Formula & Space group & Functional & Remark & Formation energy from the elements [eV atom⁻¹] & expt. \\
\hline
SrRhGaO6 & P312 & DFT-r2SCAN & - & -1.44 & - \\
monoclinic Hf$_2$OsSi$_2$ & C2/m & DFT-PBEsol & - & -0.84 & - \\
tetragonal SrPtSn$_2$Ge & I4mm & DFT-HSE06 & - & -0.67 & - \\
rhombohedral Sc$_2$MoS & R$\bar{3}$m & DFT-PBEsol & - & -0.67 & - \\
rhombohedral InGa$_4$PAs$_4$ & R3m & PET-OMAD-S (machine-learned potential) & - & -0.28 & - \\
orthorhombic LiHfNO & Pmmn & WC & doubtful: it includes the strain energy of another functional's geometry & -2.22 & - \\
hexagonal Mg$_4$Nb$_2$O$_9$ & P6$_3$/m & SevenNet-l3i5 (machine-learned potential) & - & -2.63 & Mg4Nb2O9 (P-3c1): formation enthalpy = -4424 kJ/mol (powder, DSC heat of reaction of MgO with Nb2O5) \\
monoclinic Y$_2$ScGaN$_4$ & C2 & DFT-HSE06 & - & -1.38 & - \\